DFT results

Task: estimate the rev-vdW-DF2 result for hexagonal Mo3Te8W (P-6m2, no. 187).
Answer: unit-cell edge length a 3.534 Å, lattice constant c 28.15 Å, density ρ 8.138 g/cc and average distance from each atom to its closest neighbor 2.733 Å

Task: estimate the PET-OMAD-S+D3(BJ) (machine-learned potential) result for trigonal Bi6SeTe5 (P3m1, no. 156) (+2% strain applied along the [1-100] axis).
Answer: strain energy 0.844 meV per atom and applied uniaxial stress (σ > 0 for tension) 0.457 GPa

Task: estimate the GGA-PBEsol result for rhombohedral Br6ZnZr (R-3, no. 148).
Answer: electron effective mass m* 0.84 m0

Q: What does LAK give for tetragonal CaHf2O6Sr (P4/mmm, no. 123) (same cell size and shape as SrCaTi2O6)?
A: The calculated bandgap is 4.83 eV.

Q: What does HSE06@PBE give for trigonal AsGa2P (P3m1, no. 156) (at 3 GPa)?
A: The calculated min. direct gap is 1.743 eV.
In the lab, GaP0.5As0.5 (alloy, F-43m) shows a smallest direct gap of 2.04 eV (polycrystal, 1e+17 carriers per cm³, 300 K, electroreflectance).

Task: estimate the r²SCAN result for tetragonal FeZr2 (I4/mcm, no. 140) (+1% strain applied along the [100] axis).
Answer: lattice constant c 5.742 Å, density ρ 7.092 g/cc, average distance from each atom to its closest neighbor 2.687 Å, minimum distance from Zr to its nearest neighbors 2.687 Å, d_max from Zr to its first coordination shell 2.713 Å and average lateral strain -0.409 %
In experiments on unstrained FeZr2 (I4/mcm), a = 6.369, c = 5.591 Å (powder X-ray diffraction).

Task: estimate the GGA-PBE result for cubic perovskite CaHfO3 (remark: doubtful).
Answer: directionally averaged hole effective mass (harmonic mean) 1.304 m0

Task: estimate the HSE06@PBE result for orthorhombic Ge2SSe (Amm2, no. 38).
Answer: calculated bandgap 0.86 eV
Measurements on Ge2SSe (alloy, Pnma) find a band gap of 1.38 eV (polarised absorption and photoreflectance).

Q: What does r²SCAN+rVV10 give for monoclinic Se (P21/c, no. 14)?
A: The calculated min. direct gap is 1.489 eV.
As measured, it has a band gap of 1.74 eV (β).

Task: estimate the DFT-LDA result for AgCuS (Cmcm) (-2.4% biaxial strain in the (010) plane) (remark: doubtful: it relaxed to a cell whose proportions differ from the given one's by over 8%; without LO-TO splitting).
Answer: maximum zone-center phonon frequency (no LO-TO splitting) 327 cm⁻¹

Q: What does SevenNet-0 (machine-learned potential) give for paraelectric LiO3Ta?
A: The E_form is -2.73 eV per atom.
As measured, LiO3Ta (hexagonal, R3c) has a formation enthalpy of -1419.2 kJ/mol (298 K).

Q: What does GGA-PBE give for tetragonal Cl3Cs2I3Sn2 (P-4m2, no. 115)?
A: The lowest zone-centre optic mode frequency (negative when imaginary) is -125.0 cm⁻¹.

Task: estimate the PET-OMAD-S (machine-learned potential) result for HfWO5 (Pm) (+2% biaxial strain in the (001) plane).
Answer: average volume per atom 14.1 Å^3/atom

Q: What does GGA-PBE give for orthorhombic MoN2W (Pmm2, no. 25) (under biaxial strain of -3% in the (100) plane) (remark: doubtful: the k-mesh, or the interpolation on it, may be too coarse)?
A: The density of states within about 0.2 eV of the Fermi energy is 0.521 states/eV per atom.

Task: estimate the HSE result for cubic Br3CdCs.
Answer: calculated bandgap 1.91 eV
Experimentally, Br3CdCs (P63/mmc) has an optical gap of 4.1 eV (experimental value quoted from earlier work).

Task: estimate the r²SCAN+rVV10 result for cubic Re (Fm-3m, no. 225).
Answer: density of states within about 0.2 eV of the Fermi energy 0.791 states/eV per atom and mean carrier speed at the Fermi energy 7.647 10⁵ m/s

Task: estimate the AM05 result for monoclinic Ba2LaNbO6 (C2/m, no. 12) (remark: doubtful).
Answer: directionally averaged hole effective mass (harmonic mean) 1.686 m0

Q: What does MACE-MPA-0+D3(BJ) (machine-learned potential) give for NbVO5 (Pnma) (+3.6% biaxial strain in the (001) plane)?
A: The strain energy is 19.23 meV per atom and the ⟨σ∥⟩ (tension positive) is 4.949 GPa.

Q: What does rev-vdW-DF2 give for orthorhombic AlAs6B5 (Amm2, no. 38) (remark: doubtful)?
A: The unit-cell edge length a is 7.263 Å.

Task: estimate the DFT-LDA result for trigonal C2SiTi (P3m1, no. 156) (under biaxial strain of +2% in the (0001) plane).
Answer: lowest zone-centre optic mode frequency (negative when imaginary) 218.9 cm⁻¹

Q: What does revPBE+D3(BJ) give for monoclinic GeN8Si3Sn2 (Pm, no. 6) (under biaxial strain of +1.5% in the (001) plane)?
A: The electron effective mass m* is 0.33 m0.

Task: estimate the GGA-PBE result for a sheet of Bi2Te3 (-1% in-plane biaxial strain) (remark: without LO-TO splitting).
Answer: maximum zone-center phonon frequency (no LO-TO splitting) 144 cm⁻¹

Q: What does GGA-PBEsol give for monoclinic GeN2Zn (P21/c, no. 14) (under biaxial strain of +1.5% in the (001) plane)?
A: The average volume per atom is 12.2 Å^3/atom.
As measured, unstrained GeN2Zn (Pna21) has a volume of 11.40 Å³/atom (diffraction).

Q: What does MS2 give for tetragonal BePb2SrTi (P4/nmm, no. 129) (under biaxial strain of -1.5% in the (001) plane)?
A: The spin polarization near the Fermi level is -15.59 %.